Computed values

Task: estimate the r²SCAN result for RuPbO3 (space group Pm-3m).
Answer: density of states within about 0.2 eV of the Fermi level 0.273 states/eV per atom, spin polarisation near the Fermi level -53.04 % and largest spin moment on one atom 1.177 μB

Q: What does r2SCAN+D3(BJ) give for wurtzite AlAs (space group P63mc)?
A: The bulk modulus is 79 GPa.
Experimentally, AlAs (F-43m) has a bulk modulus of 77.2 GPa.

Q: What does GGA-PBE give for K2BrCl (space group P4/mmm)?
A: The volume is 30.8 Å³ per atom.

Task: estimate the LDA result for MnCd5Se2Te4 (space group Cm) (remark: doubtful: it includes the strain energy of another functional's geometry).
Answer: energy of formation -0.26 eV per atom

Q: What does HSE06+D3(BJ) give for rocksalt CaO (space group Fm-3m) (at 0.5 GPa)?
A: The calculated smallest direct gap is 5.772 eV.
Experiment gives CaO (NaCl type, Fm-3m) at ambient pressure a smallest direct gap of 6.88 eV (single crystal, 2 K, direct gap at X point).

Task: estimate the PBE0 result for Cd3S2Te (space group P3m1).
Answer: calculated band gap 1.26 eV

Task: estimate the CHGNet 0.3.0+D3(BJ) (machine-learned potential) result for ordered ZnS0.5Se0.5 (space group P-4m2) (+1% biaxial strain in the (001) plane).
Answer: volume 21.0 Å³ per atom

Q: What does SevenNet-l3i5 (machine-learned potential) give for HfTi2SrO6 (space group P4/mmm)?
A: The volume is 11.6 Å³ per atom.

Q: What does r²SCAN give for WSi2 (space group P6/mmm)?
A: The volume is 13.7 Å³ per atom.
In experiments on WSi2 (I4/mmm), the volume is 13.48 Å³/atom (diffraction).

Q: What does GGA-PBE give for HgPbCs2Br6 (space group P4/mmm) (at 3 GPa)?
A: The change in volume is -10.90 %.

Task: estimate the GGA-PBE result for V3MoO6 (space group R3) (remark: doubtful).
Answer: volume 10.1 Å³ per atom

Q: What does GGA-PBEsol give for ordered Sn0.5Ge0.25Si0.25 (space group R3m) (at 0.5 GPa)?
A: The lattice constant a is 4.266 Å, the lattice constant c is 20.88 Å, the density is 5.119 g/cm³, the mean distance to the nearest neighbour is 2.503 Å, the shortest distance from Si to its first shell of neighbours is 2.393 Å and the longest distance from Si to its first shell of neighbours is 2.604 Å.

Q: What does SevenNet-0 (machine-learned potential) give for YKF4 (space group R-3m) (+3% shear strain between [0001] and [1-100])?
A: The energy relative to the unstrained cell is 1.137 meV/atom and the shear stress is 0.725 GPa.

Q: What does r²SCAN give for FeReAs (space group P-62m)?
A: The net moment is 0.29 μB per atom.

Q: What does LDA give for GaGeSiO6 (space group P2) (-1.5% biaxial strain in the (010) plane)?
A: The lattice constant a is 5.161 Å, the lattice constant b is 6.052 Å, the lattice constant c is 5.207 Å, the density is 3.090 g/cm³, the mean distance to the nearest neighbour is 1.663 Å and the shortest distance from Si to its first shell of neighbours is 1.602 Å.

Q: What does GGA-PBE give for zinc-blende SiGe (space group F-43m) (-1.5% biaxial strain in the (001) plane) (remark: without LO-TO splitting)?
A: The top optical phonon is 408 cm⁻¹.
As measured, Si0.5Ge0.5 (diamond-type random alloy, Fd-3m) has a highest zone-centre phonon of 490 cm⁻¹ (film, 300 K, Raman scattering).

Task: estimate the PET-OMat-S (machine-learned potential) result for GeZrN2 (space group P4/mmm).
Answer: elastic constant C44 48.30 GPa, Poisson's ratio (Hill average) 0.306, longitudinal speed of sound in a polycrystal 6.623 km/s, transverse speed of sound in a polycrystal 3.500 km/s and elastic Debye temperature 505.3 K

Task: estimate the non-SCC DFTB (tight binding) result for alpha-quartz SiO2 (-2% biaxial strain in the (0001) plane).
Answer: volume 11.8 Å³ per atom
In experiments on unstrained SiO2 (P3121), the volume is 12.62 Å³/atom (diffraction).

Q: What does r²SCAN give for ordered Hf0.25Zr0.25Ti0.5O2 (space group Cmm2) (remark: without LO-TO splitting)?
A: The top optical phonon is 803 cm⁻¹.

Task: estimate the HSE result for Al2SnO5 (space group Pnma).
Answer: calculated band gap 4.37 eV

Q: What does MACE-MPA-0 (machine-learned potential) give for Sc2AlTiO6 (space group R32)?
A: The lowest optical phonon at the zone centre (negative if imaginary) is -212.9 cm⁻¹.

Q: What does LDA give for cubic Laves phase Pd2Sr?
A: The density of states within about 0.2 eV of the Fermi level is 0.497 states/eV per atom.

Task: estimate the LDA result for β-NaFeO2-type ZnGeN2 (+1.5% biaxial strain in the (001) plane).
Answer: mean electron mass 0.19 electron masses

Q: What does PBE+D3(BJ) give for 3C-SiC (space group F-43m)?
A: The calculated smallest direct gap is 4.784 eV.
When it is measured, the smallest direct gap is 6.0 eV (3C, 298 K).